DFT results

Crystal & Symmetry & Case & experiment & Functional & Remark & Result \\
\hline
Al6TeSe2S3 & P3m1 & - & - & r2SCAN+D4 & - & conduction-band effective mass 0.56 m_e \\
cubic SrCrF6 & Fm-3m & - & - & PET-OMat-S (machine-learned potential) & - & bulk modulus B_0 49 GPa \\
TaNbPt & Fmmm & on the lattice of TaNbNi & - & HSE & - & N(E) within ~0.2 eV of E_F 0.595 states/eV per atom \\
cubic Pt3Sn & Fm-3m & - & Pt3Sn (Pm-3m): volume 16.00 Å³/atom (diffraction) & DFT-LDA & - & V/N 15.9 A^3/atom \\
tetragonal ScTi5Fe4Cu2 & I4/mmm & - & - & MACE-MPA-0 (machine-learned potential) & without LO-TO splitting & highest Γ-point phonon frequency 279 cm-1 \\
tetragonal CoNi2Al & P4/mmm & - & - & r2SCAN+rVV10 & - & heat of formation -0.33 eV atom⁻¹ \\
AgNi2Sn4 & R-3m & - & - & PBEsol+DMFT & - & long-time d-shell moment in the paramagnet (maximum over sites) 0.034 μB; maximum instantaneous local moment of a d shell 0.950 μB; mass enhancement factor 1.109 \\
tetragonal Ba4CuAuAs2 & P4/mmm & - & - & DFT-LDA & doubtful: the gap is so narrow that the bands may be inverted & conduction-band effective mass 0.12 m_e \\